Calculated properties

- terbium iron garnet (Tb3Fe5O12): rVV10 lattice constant a 12.484 Å; vs experiment: a = 12.435 Å (diffraction)
- L10 FePt in #123: vdW-DF3-opt2 longitudinal speed of sound 4.82 km/s, transverse speed of sound 2.62 km/s, Debye temperature 362 K; vs experiment: FePt (L1_0, P4/mmm): Debye temperature 340 K (correlated Debye model)
- zincochromite (ZnCr2O4): rVV10 elastic constant C33 250 GPa, elastic constant C44 73.1 GPa, elastic constant C66 73.1 GPa
- α-VIr in Cmmm: HSEsol volume 13.3 Å³ per atom; vs experiment: volume 13.67 Å³/atom (diffraction)
- KNbO3 in Pm-3m: AM05 calculated band gap 1.51 eV
- Ba2GdInSe5 in #36: r²SCANh spin moment of Gd 7.01 μB
- defect chalcopyrite HgIn2Te4 in I-4: HSE06 formation energy -0.43 eV per atom
- alpha-Ti2O3: PBE isotropic shear modulus 86.8 GPa, isotropic Young's modulus 229 GPa, isotropic Poisson's ratio 0.320, elastic constant C11 330 GPa, elastic constant C12 157 GPa, elastic constant C13 158 GPa; vs experiment: shear modulus 93.92 GPa (α-Al2O3 type, 300 K, Hill average of single-crystal constants, ultrasonic pulse), Poisson's ratio 0.303 (α-Al2O3 type, 300 K, Hill average of single-crystal constants, ultrasonic pulse)
- ZnSe: BEEF-vdW bulk modulus 53 GPa; vs experiment: bulk modulus 62 GPa (zincblende, ultrasonic)
- Ba2YInSe5 in #36: rev-vdW-DF2 formation energy -1.70 eV per atom
- NbSe3 in #11: optB88-vdW lattice constant a 10.164 Å, lattice constant b 3.514 Å, lattice constant c 15.713 Å, cell angle β 108.09 degrees
- monoclinic KLuW2O8: HSE06 formation energy -2.56 eV per atom